Compound  Symmetry  System  Method  Theoretical smallest direct gap [eV]  expt.
hexagonal InGaSSe  #187  -0.75% (0001) biaxial strain  PBE+D3(BJ)  0.745  -
rhombohedral Ga3Al2P5  #160  -  GGA-PBEsol  1.647  -
Mo2S3Se  -  isolated sheet  BLYP  1.589  -
cubic Cd4Te3Se  #215  -  WC  0.543  -
monoclinic Sb2O5  #14  at 10 GPa  HSE06@PBE  2.338  -
Mg4ZnO5  I4/m  +1% biaxial strain in the (001) plane  GGA-PBEsol  3.706  -
alpha-CsSnBr3  -  -  r²SCAN  0.622  -
In2GaAlN4  P3m1  -  PBE0@PBE  1.775  -
monoclinic ScAlIn2N4  #10  -  HSE  2.314  -
orthorhombic VCuO4  #74  +2% uniaxial strain parallel to [001]  LDA  0.410  -
rhombohedral Al2PAs  #160  +2.4% (0001) biaxial strain  GW (G0W0@PBE)  2.585  -
rhombohedral GeBiSbTe4  #166  -1% uniaxial strain parallel to [1-100]  LDA  0.401  unstrained GeBiSbTe4 (trigonal, R-3m): band gap 0.2 eV
trigonal Mo2SSe3  #164  -  HSE06@PBE  1.911  -
orthorhombic Sn5GeSi4  #44  -  HSE06@PBE  1.250  -
K4PbCS  R3m  -  r²SCAN  1.186  -
TiO2  C2/c  -  r2SCANh  4.953  TiO2 (anatase, I41/amd): smallest direct gap 3.98 eV (experiment quoted from earlier work)
trigonal MgHgSe2  #156  -  GGA-PBEsol  0.252  -
orthorhombic NaLaHf2O6  #38  -  GGA-PBEsol  3.875  -
hexagonal SnC  #186  -  GW (G0W0@PBE)  1.364  -
KAuS5  Ibam  +3.6% shear strain between [010] and [001]  HSE06@PBE  2.701  -
Hf6S10TeSe  -  sheet, +3% biaxial strain in its plane  HSE  1.777  -
trigonal AlBN2  #156  -2% (0001) biaxial strain  HSE06@PBE  6.119  -
Pt3Se4S2  -  isolated sheet  HSE06@PBE  2.343  -
Ge2SSe  -  isolated sheet, in-plane uniaxial ε = +0.5%, ⊥ shortest lattice translation  GLLB-SC  1.892  -